Computed values

Task: estimate the LDA result for a sheet of ZrTi3Te4P2.
Answer: DOS within ~0.4 eV of EF 0.462 states/eV per atom

Q: What does LAK give for hexagonal BaTiTe3 (P63/mmc, no. 194)?
A: The calculated bandgap is 0.00 eV.

Q: What does PBEsol give for the (010) surface of Nb2AsP (Imm2) (6.8 Å film)?
A: The surface energy γ is 2.67 J/m2.

Task: estimate the PBEsol result for a (10-10)-oriented surface of trigonal diniobium carbide (Nb2C) (P-3m1, no. 164) (5.4 Å film).
Answer: surface energy γ 3.34 J/m2

Q: What does PBEsol give for the eta-AuSn4 (110) surface (Ccce, no. 68) (11.5 Å film) (remark: doubtful)?
A: The DOS within ~0.2 eV of EF is 0.458 states/eV per atom.

Q: What does LDA give for a sheet of 3R-tungsten disulfide (R3m, no. 160) (3 layers) (remark: doubtful)?
A: The electron effective mass is 0.31 m_0.

Task: estimate the r²SCAN result for the orthorhombic MoGeSi (010) surface (Fdd2, no. 43) (6.6 Å film).
Answer: mean nearest-neighbour (NN) spacing 2.520 Å, geometric slab thickness excluding atomic radii 4.696 Å and smallest interatomic separation 2.452 Å

Task: estimate the LDA result for orthorhombic Zr2Pt2SiGe3 (Pmm2, no. 25).
Answer: Ge–neighbour distance averaged over the 8 closest atoms 2.711 Å

Q: What does LAK give for a sheet of rhombohedral SnBiSbTe4 (R3m, no. 160) (2 layers)?
A: The calculated minimum direct band gap is 0.625 eV.

Q: What does PBEsol give for monoclinic In2Al2As3Sb (Pm, no. 6)?
A: The highest Γ-point phonon frequency of the simulation cell is 336.2 1/cm.

Task: estimate the r²SCAN result for O substituting for N (next to 1 Hf and 5 Ti) in HfTi3N4 (Cmmm) (12.5% O).
Answer: DOS within ~0.4 eV of EF 0.358 states/eV per atom

Task: estimate the PBE result for a (11-20)-oriented surface of rhombohedral dicalcium nitride (Ca2N) (R-3m, no. 166) (8.9 Å film).
Answer: DOS within ~0.2 eV of EF 0.330 states/eV per atom

Q: What does MACE-MPA-0 (machine-learned potential) give for rhombohedral Sc2InAlO6 (R3, no. 146)?
A: The V/N is 11.4 Å3/atom.

Q: What does PBEsol give for orthorhombic NbW3 (Cmmm, no. 65)?
A: The minimum optical phonon frequency ω_min at the Γ point (imaginary modes negative) is 96.32 1/cm.

Q: What does PET-MAD-S 1.6 (machine-learned potential) give for SiGe7 (P-43m)?
A: The E_form is 0.00 eV per atom.

Q: What does PBEsol give for the (100) surface of rutile GeO2 (P42/mnm) (11.1 Å film)?
A: The E_vac − E_CBM is 6.26 eV.

Task: estimate the revPBE result for triclinic Hf3ZrO8 (P1, no. 1).
Answer: reciprocal of the direction-averaged inverse hole effective mass 2.342 m_0

Task: estimate the PET-OMat-S (machine-learned potential) result for a Pb dopant on a Cd site (Pb_Cd) in Cu3Au-type Pt3Cd (1 in 8).
Answer: ΔE_sub 0.44 eV

Task: estimate the PBEsol result for InGa3Al2N6 (P3m1).
Answer: a-axis lattice constant 3.210 Å and cell length c 15.74 Å

Task: estimate the PBE result for perovskite RbMnF3 (Pm-3m).
Answer: calculated largest Eg near the Fermi energy 2.823 eV and calculated energy gap between occupied and unoccupied states 2.823 eV

Q: What does revPBE give for Cu substituting for Zn in MgZnO2 (R-3m) (1 in 7)?
A: The calculated largest Eg near the Fermi energy is 1.847 eV and the calculated energy gap between occupied and unoccupied states is 0.000 eV.
In the lab, Mg0.5Zn0.5O (alloy) shows a band gap of 4.5 eV (film).

Task: estimate the GW (G0W0@PBE) result for AlGa3N4 (Pm-3m).
Answer: calculated bandgap 1.97 eV
In the lab, AlGa3N4 (alloy, P63mc) shows a band gap of 3.95 eV (film, 106 nm, 300 K, spectroscopic ellipsometry).

Task: estimate the PBEsol result for the (001) surface of NiB (Cmcm) (7.4 Å film).
Answer: mean nearest-neighbour (NN) spacing 1.926 Å, geometric slab thickness excluding atomic radii 5.847 Å and smallest interatomic separation 1.784 Å

Task: estimate the SevenNet-l3i5 (machine-learned potential) result for a neutral C interstitial in Re2C (P63/mmc) (24-atom cell, Re-rich).
Answer: E_f 2.54 eV